Simulation summary

(010)-oriented eta-AuSn4 surface (Ccce) | RPBE (remark: relaxed again to a volume 9% larger than its try's) | RPBE-calculated oxygen adsorption energy ΔE_O*: 0.59 eV | RPBE Ead(OOH): 3.66 eV | RPBE adsorption energy of O relative to that of OOH: -3.06 eV
InGaO3 (Pnma) | r²SCAN | bulk modulus B0: 154 GPa
Ti4W8Au3 (I4/mmm) | PBEsol | shear modulus: 104 GPa | Young's modulus (Y): 271 GPa
PdGe2 (Cmce) | PBEsol | density: 8.15 g/cm^3 | decomposition energy (negative if stable): 56 meV per atom | DOS at the Fermi level: 0.34 per eV per atom
(310)-oriented NaTiSi2O6 surface (C2/c) | r²SCAN | γ_surf: 1.16 J m⁻²
Bi12AuTa3O28 (P1), element: H | HSE06 | average binding energy per H atom in the voids: 1.77 eV | relative volume change on filling with hydrogen: 4.9 % | calculated Eg after H filling: 1.19 eV
Ba2MnWO8 (I-4) | r²SCAN | density: 5.43 g/cm^3 | decomposition energy (negative if stable): 29 meV per atom | E_coh: 5.68 eV per atom
defect chalcopyrite CdGa2S4 (I-4) | HSE06 | calculated minimum vertical gap between the valence and conduction bands: 3.31 eV [lab value: smallest direct gap 3.44 eV (optical absorption)]
NiAu7 (Fm-3m) | revTPSS | ΔEf: 0.07 eV per atom
Ti20V3O48 (Cm) | r2SCAN+U | density: 4.17 g/cm^3 | decomposition energy (negative if stable): 46 meV per atom | DOS at the Fermi level: 0.11 per eV per atom
T2-MgAl2C2 | HSE06 | calculated minimum vertical gap between the valence and conduction bands: 3.84 eV
Y7BiCu16O32 (P2) | HSE06 | ΔEf: -1.60 eV per atom
RbCu3O4 (P4/mmm) | r2SCAN+U+rVV10 | shear modulus: 29 GPa | Young's modulus (Y): 76 GPa
(041)-oriented LaGaSb2 surface (C2221) | r2SCAN+rVV10 | γ_surf: 0.85 J m⁻²
CsLiCa2Re2O10 (P4/nmm) | r²SCAN | net magnetic moment μ: 0.00 μB/atom
TaHS2 (P-62c) | r2SCAN+rVV10 | ΔEf: -1.00 eV per atom
BaZn(BO3)F (P-6) | HSE06 | calculated band gap Eg: 5.47 eV [lab value: optical gap 5.56 eV (UV cut-off)]
MgBe4Se2S3 (C2) | r2SCAN+rVV10 | density: 3.10 g/cm^3 | decomposition energy (negative if stable): 68 meV per atom | E_coh: 4.36 eV per atom
BaSr3Hf2O7S (Cmmm) | HSE06 | calculated minimum vertical gap between the valence and conduction bands: 4.39 eV
(110)-oriented ordered Hf0.75Ti0.25SiO4 surface (P-4m2) | r²SCAN | γ_surf: 1.36 J m⁻²
VW4 (I4/mmm), isolated Cu impurity | r²SCAN | enthalpy of solution of Cu: 1.71 eV | enthalpy of dissolution per Cu atom at saturation: 1.71 eV | ΔV per Cu atom: -2.5 Å3 | enthalpy of solution at saturation relative to that from the pure element: 0.00 eV
HfSi2P4 (R3m) | HSE06 | calculated minimum vertical gap between the valence and conduction bands: 0.90 eV | calculated Eg^SOC: 0.55 eV
ZnGeO3 (C2/c) | G0W0 with spin-orbit coupling | calculated band gap Eg: 4.70 eV
Sr3La4O3 (I4/mmm) | r2SCAN+rVV10 (remark: the magnetic order is undecided) | largest atomic magnetic moment: 0.13 μB | magnetic polarization J: 0.04 T | modulus of the electron spin polarization P(EF): 16 %